MgLaCoAl2 (space group No. 123), neutral vacancy on the aluminum sublattice, 30-atom host supercell by PBEsol -> density of states within about 0.4 eV of the Fermi level 0.544 states/eV per atom
YScCu (space group No. 129), neutral antisite yttrium on the scandium sublattice, 24-atom host supercell by HSE06 -> density of states within about 0.4 eV of the Fermi level 0.867 states/eV per atom
Co4CuNi3P4 (space group I-42m) by PBEsol -> density of states within about 0.4 eV of the Fermi level 0.423 states/eV per atom, energy of mixing from CoNiP and CoCuP in the P4/nmm structure -0.414 meV/atom
Co3PtAl4 (space group No. 123), germanium incorporated on the aluminum sublattice, 1 out of 16 by r2SCAN -> density of states within about 0.4 eV of the Fermi level 0.447 states/eV per atom
V2GaC (space group P63/mmc), Ge substituting for Ga, 1 in 8 by r2SCAN -> density of states within about 0.4 eV of the Fermi level 0.568 states/eV per atom
CaCu2O3 (space group No. 59), lanthanum incorporated on the calcium sublattice, 1 out of 8 by r2SCAN -> density of states within about 0.4 eV of the Fermi level 0.308 states/eV per atom
ScHf6N8 (space group No. 225) by OFR2 (remark: doubtful) -> density of states within about 0.4 eV of the Fermi level 0.171 states/eV per atom
Ca3Ag3Ga (space group No. 2), aluminum incorporated on the gallium sublattice, 1 out of 4 by HSE06 -> density of states within about 0.4 eV of the Fermi level 0.479 states/eV per atom
Ba2Ir2BSn2 (space group No. 12) by r2SCAN -> density of states within about 0.4 eV of the Fermi level 0.381 states/eV per atom
VCr2Mn3 (space group No. 123), tungsten incorporated on the chromium sublattice, 1 out of 8 by HISS -> density of states within about 0.4 eV of the Fermi level 0.692 states/eV per atom
Mg2PdNi (space group P4/mmm), Sn substituting for Mg, 1 in 16 by r2SCAN+SOC -> density of states within about 0.4 eV of the Fermi level 0.381 states/eV per atom
L12 TiPt3 (space group Pm-3m), Zr substituting for Ti, 12.5% Zr by r2SCAN+SOC -> density of states within about 0.4 eV of the Fermi level 0.574 states/eV per atom
MnFeAs (space group P-62m), Ge substituting for As (next to 6 Fe and 3 Mn), 1 in 9 by r2SCAN -> density of states within about 0.4 eV of the Fermi level 0.418 states/eV per atom, spin polarisation near the Fermi level -1.50 %, net spin moment of the cell 42.59 μB, largest spin moment on one atom 3.470 μB
TaPt9Ga2 (space group No. 123) by r2SCAN -> density of states within about 0.4 eV of the Fermi level 0.404 states/eV per atom
Sc5TiAs6 (space group C2/m), neutral Sc vacancy (site 2 of 3), 36-atom cell by HSE06 -> density of states within about 0.4 eV of the Fermi level 0.140 states/eV per atom
FeGe2 (space group I4/mcm) by LDA -> density of states within about 0.4 eV of the Fermi level 0.544 states/eV per atom, spin polarisation near the Fermi level -21.12 %, largest spin moment on one atom 1.558 μB [experiment: ordered moment 1.2 μB (for Fe)]
Ti2IrAl3 (space group No. 194) by r2SCAN+D3(BJ)-ATM -> density of states within about 0.4 eV of the Fermi level 0.591 states/eV per atom, spin polarisation near the Fermi level 14.27 %, largest spin moment on one atom 1.005 μB
La2CoCuC (space group No. 123), neutral cobalt interstitial, 30-atom host supercell by SOGGA11 -> density of states within about 0.4 eV of the Fermi level 0.605 states/eV per atom
Ca2Ir2Al (space group No. 71) by PBEsol -> density of states within about 0.4 eV of the Fermi level 0.478 states/eV per atom
ordered Hf1.25Zr0.25Ti0.5N (space group No. 1), neutral antisite hafnium on the titanium sublattice, 36-atom host supercell by PBEsol -> density of states within about 0.4 eV of the Fermi level 0.458 states/eV per atom
BaPdGe2 (space group No. 166) by r2SCAN+SOC -> density of states within about 0.4 eV of the Fermi level 0.318 states/eV per atom
NaCl-type InAs by HSE06 (remark: doubtful) -> density of states within about 0.4 eV of the Fermi level 0.376 states/eV per atom
ZrTi6VN4 (space group Amm2), neutral N vacancy (next to 5 Ti and 1 V), 24-atom cell by TASK -> density of states within about 0.4 eV of the Fermi level 0.560 states/eV per atom
SrBiAsS6 (space group No. 149) by WC -> density of states within about 0.4 eV of the Fermi level 0.637 states/eV per atom